{"formula": "CuPt-type In0.5Al0.5P", "case": "substitutional Sn impurity at the In site, substituted fraction x = 1/13", "xc": "PBE", "theoretical widest gap near the Fermi level [eV]": 1.287, "theoretical gap between filled and empty levels [eV]": 0.000, "measured": "In0.5Al0.5P (alloy, F-43m): smallest direct gap = 2.69 eV (film, 5 K)"}
{"formula": "alpha-PbO2-type germanium oxide", "case": "substitutional Ag impurity at the Ge site, with 12.5% silver", "xc": "r2SCAN", "remark": "doubtful", "theoretical widest gap near the Fermi level [eV]": 1.342, "measured": "undoped GeO2 (rutile, P42/mnm): band gap = 4.68 eV (10 K, optical absorption)"}
{"formula": "ordered Sn0.25Ge0.125Si0.625", "sg": "Amm2", "case": "neutral Sn vacancy (next to 4 Si), cell size N_atoms = 32", "xc": "HSE06", "remark": "doubtful: the cell, or its vacuum, may be too small for this result", "theoretical widest gap near the Fermi level [eV]": 0.434, "theoretical gap between filled and empty levels [eV]": 0.434}
{"formula": "MoWS3Se", "sg": "P3m1", "xc": "HSE06@PBE", "theoretical widest gap near the Fermi level [eV]": 1.226, "theoretical gap between filled and empty levels [eV]": 1.226}
{"formula": "CdInAlO4", "sg": "R3m", "case": "neutral antisite In on the Al sublattice, cell size N_atoms = 28", "xc": "PBEsol", "theoretical widest gap near the Fermi level [eV]": 0.976, "theoretical gap between filled and empty levels [eV]": 0.976}
{"formula": "CdHgZnS3", "sg": "P3m1", "xc": "HSE06@PBE", "theoretical widest gap near the Fermi level [eV]": 1.387, "theoretical gap between filled and empty levels [eV]": 1.387}
{"formula": "wurtzite cadmium(II) sulfide", "sg": "P6_3mc", "case": "substitutional Br impurity at the S site, +0.75% (0001) epitaxial strain, dopant fraction 1/18", "xc": "LDA", "theoretical widest gap near the Fermi level [eV]": 1.049, "theoretical gap between filled and empty levels [eV]": 0.000, "measured": "undoped CdS (P63mc): band gap = 2.5 eV"}
{"formula": "As2O5", "sg": "Fdd2", "case": "neutral O vacancy (site 3 of 3), 28-atom cell", "xc": "PBE", "theoretical widest gap near the Fermi level [eV]": 1.352, "theoretical gap between filled and empty levels [eV]": 1.352}
{"formula": "AlIn2GaP4", "sg": "Pm", "case": "Si substituting for P (site 2 of 4), 12.5% Si", "xc": "r2SCAN+D4", "theoretical widest gap near the Fermi level [eV]": 1.215, "theoretical gap between filled and empty levels [eV]": 0.000, "measured": "undoped Al0.25Ga0.25In0.5P (alloy, F-43m): band gap = 2.25 eV (disordered alloy, at direct-indirect crossover composition)"}
{"formula": "ScGaAl2N4", "sg": "Pm", "case": "substitutional C impurity at the N site (next to 3 Al and 1 Sc), biaxially strained by +3% in the (010) plane ({11-20} in parent hexagonal indices), 1 out of 16 replaced", "xc": "PBE0", "remark": "doubtful", "theoretical widest gap near the Fermi level [eV]": 2.674}
{"formula": "CuPt-ordered GaP0.5As0.5", "case": "neutral P vacancy, cell size N_atoms = 28", "xc": "PBEsol", "remark": "doubtful", "theoretical widest gap near the Fermi level [eV]": 0.632, "theoretical gap between filled and empty levels [eV]": 0.000, "measured": "undoped GaP0.5As0.5 (alloy, F-43m): band gap = 2.0 eV (300 K)"}
{"formula": "chalcopyrite cadmium germanium phosphide", "case": "substitutional In impurity at the Cd site, substituted fraction x = 1/8", "xc": "PBE+D3", "theoretical widest gap near the Fermi level [eV]": 0.712, "theoretical gap between filled and empty levels [eV]": 0.000, "measured": "undoped CdGeP2 (I-42d): band gap = 1.8 eV"}
{"formula": "NaScNCl", "sg": "R3m", "case": "neutral antisite Sc on the Na sublattice, cell size N_atoms = 52", "xc": "HSEsol", "theoretical widest gap near the Fermi level [eV]": 3.576, "theoretical gap between filled and empty levels [eV]": 0.977, "net spin moment of the cell [μB]": 2, "largest spin moment on one atom [μB]": 0.316}
{"formula": "GeSi5N8", "sg": "Pm", "case": "neutral N vacancy (site 8 of 8), 28-atom cell", "xc": "LDA", "theoretical widest gap near the Fermi level [eV]": 1.506, "theoretical gap between filled and empty levels [eV]": 0.000}
{"formula": "BaLi2GeS4", "sg": "I-42m", "case": "neutral Li vacancy, cell size N_atoms = 32", "xc": "r2SCAN", "theoretical widest gap near the Fermi level [eV]": 2.596, "theoretical gap between filled and empty levels [eV]": 0.000, "measured": "undoped BaLi2GeS4 (tetragonal, I-42m): band gap = 3.66 eV"}
{"formula": "alpha-Si3N4", "sg": "P31c", "xc": "HSE06@PBE", "theoretical widest gap near the Fermi level [eV]": 6.090, "theoretical gap between filled and empty levels [eV]": 6.090, "measured": "optical gap = 5.6 eV (powder, diffuse reflectance edge)"}